AgAl4Ni2Rh (P4/mmm)
functional: HSE06 hybrid DFT
remark: without LO-TO splitting
highest-frequency Γ mode without LO–TO splitting: 344 cm-1

F6NiSn (R-3)
functional: HSE06 hybrid DFT
remark: without LO-TO splitting
highest-frequency Γ mode without LO–TO splitting: 635 cm-1

Ge3Si4C7 (R3m)
functional: MACE-MPA-0 (machine-learned potential)
remark: without LO-TO splitting
highest-frequency Γ mode without LO–TO splitting: 819 cm-1

Cd2Se2SnTe2 (P2), P = 6 GPa
functional: r2SCAN meta-GGA
remark: without LO-TO splitting
highest-frequency Γ mode without LO–TO splitting: 228 cm-1

AlCuMoNi (F-43m)
functional: GGA-PBEsol
remark: without LO-TO splitting
highest-frequency Γ mode without LO–TO splitting: 290 cm-1

tetradymite-type Bi2SeTe2, [11-20], [1-100] shear strain component = +5.4%
functional: rev-vdW-DF2
remark: without LO-TO splitting
highest-frequency Γ mode without LO–TO splitting: 145 cm-1
expt.: unstrained Bi2SeTe2 (ordered tetradymite, quintuple layers Te-Bi-Se-Bi-Te, R-3m): highest zone-centre phonon = 154.6 cm⁻¹ (single crystal, 10 K, Raman scattering)

AsBaLi (P63/mmc)
functional: GGA-PBEsol
remark: without LO-TO splitting
highest-frequency Γ mode without LO–TO splitting: 345 cm-1

ordered Cd0.5Hg0.5S0.25Se0.75 (P3m1)
functional: GGA-PBEsol
remark: without LO-TO splitting
highest-frequency Γ mode without LO–TO splitting: 254 cm-1

Ag3PO4 (P-3m1), +1% uniaxial strain along [11-20], other dimensions held
functional: PET-OMAD-S (machine-learned potential)
remark: without LO-TO splitting
highest-frequency Γ mode without LO–TO splitting: 964 cm-1

BaGa2LaZn2 (P-3m1)
functional: SevenNet-l3i5 (machine-learned potential)
remark: without LO-TO splitting
highest-frequency Γ mode without LO–TO splitting: 131 cm-1

ordered Cd0.25Zn0.75Te (P-4m2), (001) biaxial strain, ε_∥ = +1.6%, ε_⊥ = 0
functional: r2SCAN meta-GGA
remark: without LO-TO splitting
highest-frequency Γ mode without LO–TO splitting: 183 cm-1

LuNbS4 (C2/c)
functional: SevenNet-l3i5 (machine-learned potential)
remark: without LO-TO splitting
highest-frequency Γ mode without LO–TO splitting: 412 cm-1

Ca2CdNi2 (Immm)
functional: PET-OMat-S (machine-learned potential)
remark: without LO-TO splitting
highest-frequency Γ mode without LO–TO splitting: 209 cm-1

Ni5V (F-43m), in the ZrNi5 lattice
functional: HSE06 hybrid DFT
remark: without LO-TO splitting
highest-frequency Γ mode without LO–TO splitting: 378 cm-1

Cs2PbSb2 (Ibam)
functional: vdW-DF-C09
remark: without LO-TO splitting
highest-frequency Γ mode without LO–TO splitting: 149 cm-1

AlCl6In2Rb (R3)
functional: HSE06 hybrid DFT
remark: without LO-TO splitting
highest-frequency Γ mode without LO–TO splitting: 324 cm-1

CsI3Na2 (P-3m1)
functional: PET-OMAD-S (machine-learned potential)
remark: without LO-TO splitting
highest-frequency Γ mode without LO–TO splitting: 151 cm-1

In4PNSb2 (R3m)
functional: GGA-PBEsol
remark: without LO-TO splitting
highest-frequency Γ mode without LO–TO splitting: 506 cm-1

Ba2MgO8V2 (R-3m)
functional: PET-OMat-S+D3(BJ) (machine-learned potential)
remark: without LO-TO splitting
highest-frequency Γ mode without LO–TO splitting: 986 cm-1

L12 Ir3Ti (Pm-3m)
functional: SevenNet-0 (machine-learned potential)
remark: without LO-TO splitting
highest-frequency Γ mode without LO–TO splitting: 168 cm-1

HgLi2SeSnTe3 (Cm)
functional: r2SCAN meta-GGA
remark: without LO-TO splitting
highest-frequency Γ mode without LO–TO splitting: 350 cm-1

AsBr6K2Tl (R3)
functional: GGA-PBEsol
remark: without LO-TO splitting
highest-frequency Γ mode without LO–TO splitting: 160 cm-1

SrCaAg2Ga2 (P-3m1)
functional: HSE12s+SOC
remark: without LO-TO splitting
highest-frequency Γ mode without LO–TO splitting: 187 cm-1

AlCuRh2 (P4/mmm)
functional: GGA-PBEsol
remark: doubtful: differences from other cells or methods may come from unequal k-meshes, smearings or other settings; without LO-TO splitting
highest-frequency Γ mode without LO–TO splitting: 317 cm-1

H2HfSe (R3m), (0001) plane strained biaxially by -1.5%
functional: vdW-DF3-opt1
remark: without LO-TO splitting
highest-frequency Γ mode without LO–TO splitting: 1483 cm-1

SrMn2Sb2 (P-3m1), -2% biaxial strain in the (0001) plane
functional: GGA-PBEsol
remark: not the ground state; without LO-TO splitting
highest-frequency Γ mode without LO–TO splitting: 244 cm-1

In2SnTeO8 (Cmmm), at 6 GPa
functional: r2SCAN meta-GGA
remark: without LO-TO splitting
highest-frequency Γ mode without LO–TO splitting: 796 cm-1

InY2AlN4 (I-4)
functional: WC
remark: without LO-TO splitting
highest-frequency Γ mode without LO–TO splitting: 614 cm-1

Ti2B (R-3m)
functional: GGA-PBEsol
remark: without LO-TO splitting
highest-frequency Γ mode without LO–TO splitting: 560 cm-1

CuGaMgRh (Pmmm)
functional: MACE-MPA-0 (machine-learned potential)
remark: without LO-TO splitting
highest-frequency Γ mode without LO–TO splitting: 293 cm-1

NiCo2Cd3 (P4/mmm), on the lattice of NiCo2Al3
functional: GGA-PBEsol
remark: without LO-TO splitting
highest-frequency Γ mode without LO–TO splitting: 336 cm-1

PtSnTe8Zr2 (P3m1)
functional: r2SCAN+D3(BJ)
remark: without LO-TO splitting
highest-frequency Γ mode without LO–TO splitting: 221 cm-1